First-principles data

K2UTcO6 (P-1, #2) by r2SCAN → cell volume per atom 16.0 Å³/atom
ordered IrGe0.25Si0.75 (Pm, #6) by r2SCAN → cell volume per atom 14.5 Å³/atom
RbNb2O4 (Pmm2, #25) by r2SCAN → cell volume per atom 15.3 Å³/atom
NdAl3C3 (P-6m2, #187) by r2SCAN+rVV10 → cell volume per atom 12.9 Å³/atom
K2CoPdCl6 (P21/c, #14) by r2SCAN+U+rVV10 → cell volume per atom 23.0 Å³/atom
Ga2GeSe (P-4m2, #115) by r2SCAN → cell volume per atom 23.8 Å³/atom
SnAs2S (Pmn21, #31) by r2SCAN+rVV10 → cell volume per atom 24.2 Å³/atom
KMnFeO4 (P21/m, #11) by r2SCAN+U → cell volume per atom 13.5 Å³/atom
NiFe2O4 (Imma, #74) by r2SCAN → cell volume per atom 10.3 Å³/atom
Sr3Ti2Ge3O11 (Cmmm, #65) by r2SCAN → cell volume per atom 13.4 Å³/atom
CsFeF4 (P4/mmm, #123) by PBE → cell volume per atom 17.8 Å³/atom
RuPSe (P21/c, #14) by r2SCAN → cell volume per atom 16.6 Å³/atom
LiCl·6H2O (P-4, #81) by r2SCAN+D3 → cell volume per atom 7.9 Å³/atom
Gd3ZnGa2Al3 (P-62m) by r2SCAN → cell volume per atom 21.0 Å³/atom
Li2O2 (P-6m2, #187) by PBE0 → cell volume per atom 8.2 Å³/atom; vs expt.: Li2O2 (P63/mmc): volume = 8.47 Å³/atom (diffraction)
LiNiScV2O8 (Cm) by r2SCAN+U → cell volume per atom 11.6 Å³/atom